compound & space group & case & method & remark & result & observed \\
\hline
Hf2CH & R-3m & (11-20) surface, 6.5 Å film & GGA-PBEsol & - & work function 3.50 eV & - \\
InAlAsSb & R3m & germanium-on-arsenic substitution, 1-in-7 replacement & GGA-PBEsol & - & electronic DOS in a window of about ±0.4 eV centered on the Fermi energy 0.133 states/eV per atom & - \\
chalcopyrite CuAlSe2 & I-42d & - & MACE-MPA-0 (machine-learned potential) & - & cell volume per atom 22.3 Å³ per atom & volume = 21.54 Å³/atom (diffraction) \\
Sb$_2$STe$_2$ & R3m & neutral antimony monovacancy (3-fold site), supercell size: 35 atoms & PBE+D3(BJ) & - & mean radial shift ⟨Δr⟩ of the defect's first neighbours (negative if inward) 0.242 Å; maximum host-atom displacement 0.292 Å & - \\
Heusler Ni$_2$MnSn & Fm$\bar{3}$m & (110)-oriented surface, film thickness 6.4 Å & GGA-PBE & - & surface energy per unit area 1.25 J m⁻² & - \\
C15 TaV$_2$ & Fd$\bar{3}$m & neutral hydrogen in an interstitial position, 24-site supercell, μ_V at the V-rich limit & r²SCAN & - & E$_{form}$ -0.80 eV & - \\
Ni$_3$Fe & I4/mmm & (100)-oriented surface, film thickness 7.0 Å & r²SCAN & doubtful: it includes the strain energy of another functional's geometry & surface energy per unit area 2.58 J m⁻² & - \\
NbWMoS$_6$ & Cm & - & GGA-PBEsol & - & electronic DOS in a window of about ±0.2 eV centered on the Fermi energy 0.331 states/eV per atom & - \\
PdSeS & P21/c & neutral Se vacancy, 24-atom cell, from the pure elements & GGA-PBE & doubtful: it includes the strain energy of another functional's geometry & E$_{form}$ 1.30 eV & - \\
Pt$_4$O$_4$SeS$_3$ & P3m1 & nanosheet, layer count 1 & HSE06@PBE & doubtful & ionization potential 6.45 eV & - \\
AgCuAs2S2 & Pmn21, no. 31 & - & GGA-PBE & - & electronic DOS in a window of about ±0.4 eV centered on the Fermi energy 0.094 states/eV per atom & - \\
Sn$_3$Ge$_3$Si$_4$ & Cm & neutral tin monovacancy (next to 3 Ge and 1 Si), supercell size: 30 atoms & GGA-PBE & - & calculated energy gap between occupied and unoccupied states 0.000 eV & - \\
TiWGe$_2$Si$_2$ & F222 & (110)-oriented surface, film thickness 4.1 Å & GGA-PBEsol & - & ionization potential 4.35 eV & - \\
GaSc2InO6 & R3 & - & GGA-PBEsol & doubtful & harmonic mean of the directional hole effective masses 2.224 m0 & - \\
W$_6$PS$_5$Se$_6$ & - & nanosheet, intermediate pair configuration & HSE & doubtful: a missing or small moment may come from starting with too little spin, or none & ionization potential 5.47 eV & - \\
La$_2$CuO$_4$ & Fmmm & - & GGA-PBEsol & - & electronic DOS in a window of about ±0.4 eV centered on the Fermi energy 0.173 states/eV per atom & - \\
HfZr3 & P63/mmc & (0001) surface, 5.1 Å film & GGA-PBEsol & - & mean distance to the closest neighbouring atom 2.916 Å; film thickness t from the outermost nuclear positions 2.316 Å; minimum interatomic distance 2.916 Å & - \\
Si$_3$GeSn$_2$ & P3m1 & (11$\bar{2}$0)-oriented surface, slab thickness 4.1 Å, H-passivated & GGA-PBEsol & - & CBM depth below vacuum 3.12 eV & - \\
Sc$_2$InN$_3$ & C2/m & (100)-oriented surface, film thickness 9.5 Å & LDA & - & surface energy per unit area 2.45 J m⁻² & - \\
CdZn$_4$Se$_5$ & I$\bar{4}$m2 & (100)-oriented surface, film thickness 8.1 Å & vdW-DF-cx & - & CBM depth below vacuum 3.68 eV & - \\
lautite (CuAsS) & - & (100)-oriented surface, film thickness 11.3 Å & GGA-PBEsol & - & surface energy per unit area 0.49 J m⁻² & - \\
Ti$_2$SiGe & P$\bar{6}$m2 & (010)-oriented surface, film thickness 5.2 Å & GGA-PBEsol & - & work function 3.88 eV & - \\
WNbSi$_4$ & - & slab model of the (001) surface, approx. thickness 12 Å, As instead of the outermost Si & WC & - & electronic DOS in a window of about ±0.2 eV centered on the Fermi energy 0.451 states/eV per atom & - \\
Mn$_2$AlAs & P2$_1$ & (100)-oriented surface, film thickness 9.4 Å & r²SCAN & - & calculated electronic band gap 0.00 eV & - \\